NaBrF$_2$ (No. 194), uniaxial [0001] strain of -1.5%
functional: PBEsol
mean atomic volume: 18.2 Å^3/atom

HfTi$_2$SiC$_4$ (No. 156), (0001) in-plane biaxial strain of +0.8%
functional: r²SCAN
softest optical mode frequency at q = 0 (negative if unstable): 80.81 cm-1

wurtzite magnesium selenide (No. 186), (10-10) in-plane biaxial strain of +2.4%
functional: SOGGA11
E$_{strain}$: 4.909 meV per atom
⟨σ$_∥$⟩ (tension positive): 1.254 GPa

Pt$_7$Ni$_2$ (No. 162), 7.5 GPa
functional: PBEsol
remark: without LO-TO splitting
highest phonon wavenumber at q = 0 (without LO–TO splitting): 230 cm-1

zinc pyroarsenate (No. 12)
functional: r²SCAN
mean atomic volume: 11.9 Å^3/atom
measured: Zn2As2O7 (C2/c): volume 12.13 Å³/atom (240 K, diffraction)

BaNiCu (P-6m2)
functional: r²SCAN
ρ(300 K): 14.1 micro-ohm cm

NaIrS$_2$ (No. 160)
functional: PBEsol
computed band gap: 0.81 eV

Ta$_7$Mo (No. 65), ε$_{biax}$ = -2.4% in the (010) plane, all other strains zero
functional: r²SCAN
mean NN distance: 2.774 Å
minimum distance from Mo to its nearest neighbors: 2.751 Å
maximum distance from Mo to its first-shell neighbors: 2.751 Å

VCu (No. 65), at the lattice parameters of VIr
functional: r²SCAN
mean NN distance: 2.459 Å
mean distance d$_{avg}$ of the 13 nearest atoms from the Cu site: 2.732 Å

K₄OBrI (I4mm)
functional: SevenNet-0 (machine-learned potential)
ΔH$_f$: -1.48 eV atom⁻¹

ordered Zr$_{1.5}$Ti$_{1.5}$Te$_2$ (No. 38), uniaxial [100] strain of +1%
functional: LDA
mean atomic volume: 22.7 Å^3/atom

TaVFe4Ga2 (I4/mmm)
functional: PBEsol
elastic stiffness constant C$_{33}$: 367.0 GPa
elastic stiffness constant C$_{44}$: 136.0 GPa
ν$_H$: 0.282
longitudinal sound velocity v$_l$ (polycrystalline): 6.232 km s⁻¹
polycrystalline shear wave velocity: 3.433 km s⁻¹
Debye temperature from elastic constants: 498.5 K

Hg$_2$ZnSe$_3$ (No. 8)
functional: Hartree-Fock
mean atomic volume: 29.3 Å^3/atom

ordered ScSe$_{0.5}$Te$_{0.5}$ (No. 160)
functional: TPSS
DOS near E$_F$ (about ±0.2 eV): 0.696 states/eV per atom
average Fermi velocity: 2.820 10⁵ m/s

CoSnCl$_5$F (No. 1), 1 GPa
functional: r²SCAN
mean atomic volume: 20.9 Å^3/atom

HfTiMoCo (No. 99)
functional: PBEsol
DOS near E$_F$ (about ±0.2 eV): 0.953 states/eV per atom
average Fermi velocity: 2.898 10⁵ m/s
spin polarization around the Fermi energy: -5.68 %
shear modulus (VRH average): 56.13 GPa
modulus of elasticity (Hill average): 152.2 GPa
elastic stiffness constant C$_{11}$: 244.9 GPa

Sn$_4$PbTe$_5$ (No. 79)
functional: HISS
direction-averaged hole mass m$_h$ (harmonic mean): 0.048 m₀

Cu$_2$HgSiSTe$_2$Se (No. 8)
functional: HSE06
mean atomic volume: 24.8 Å^3/atom

Be$_2$CdZn$_2$S$_5$ (No. 160)
functional: r²SCAN
softest optical mode frequency at q = 0 (negative if unstable): 42.75 cm-1
average high-frequency dielectric constant: 5.293
mean long-wavelength refractive index: 2.301
birefringence Δn (n$_e$ − n$_o$): 0.065

HfNH (No. 216)
functional: SCAN
computed direct band gap: 2.593 eV

TaMoS$_3$Te (No. 156)
functional: LDA
DOS near E$_F$ (about ±0.2 eV): 0.436 states/eV per atom

ordered Mg$_{0.5}$Zn$_{0.5}$S$_{0.75}$Se$_{0.25}$ (No. 6), uniaxial [010] strain of +0.8%
functional: PBEsol
total (electronic + ionic) dielectric constant: 8.1

ZnNi$_2$Sb (No. 225), at the lattice parameters of MgNi$_2$Sb
functional: r²SCAN
softest optical mode frequency at q = 0 (negative if unstable): 92.23 cm-1

MgZnCdO$_3$ (No. 1)
functional: PBEsol
mean atomic volume: 13.1 Å^3/atom